Computed values

- NaBa3CaB3N6 (R-3m): HSE volume 17 Å³/atom
- Mo2Ni3Si (P63/mmc): r²SCAN volume 12 Å³/atom
- ZrZnGa2 (I4/mmm): r²SCAN volume 17 Å³/atom
- Pt12CuAu5 (P31m): r²SCAN volume 16 Å³/atom
- AgAl3As2Te2 (P-4m2): r2SCAN+rVV10 volume 26 Å³/atom
- Zr2InB3 (P-3m1): r²SCAN volume 13 Å³/atom
- InRe3N6 (P6_322): r²SCAN volume 12 Å³/atom
- Cs2CuNbTe4 (Fddd): r2SCAN+rVV10 volume 39 Å³/atom
- Cd4Te3Se (Pmm2): r2SCANh volume 33 Å³/atom
- ZnAl2P4H4 (I-4): HSEsol volume 16 Å³/atom
- HgW4S8 (R-3m): r²SCAN volume 20 Å³/atom
- ThHfMoRe3 (P6_3mc), spin polarisation off: r²SCAN volume 19 Å³/atom
- In2Mo2N3 (P-6m2): r2SCAN+rVV10 volume 13 Å³/atom
- Ba4Ti2Nb4O13 (I4/mmm), spin polarisation off: r²SCAN volume 14 Å³/atom
- TiO2 (Pbca): r²SCAN volume 10 Å³/atom [experimental value: TiO2 (P42/mnm): volume 10.39 Å³/atom (diffraction)]
- TiWO4 (P2/m): r2SCAN+U volume 11 Å³/atom
- Ni9ZnGa2 (P4/mmm): r²SCAN volume 11 Å³/atom
- Rb2Cd2O3 (C2/m): r²SCAN volume 20 Å³/atom
- Rh2Hg5As4 (P4/mnc): r2SCAN+rVV10 volume 21 Å³/atom
- KAg23Ni7AuF48 (P-1): r2SCAN+U volume 14 Å³/atom
- CsRu4Si2As2 (P4/mmm): r²SCAN volume 19 Å³/atom
- Zr2MoO6 (P-1): r2SCAN+U volume 11 Å³/atom
- SrY2Zr6N9 (P-3m1): r²SCAN volume 13 Å³/atom
- Fe2Sb (P-3m1): r²SCAN volume 16 Å³/atom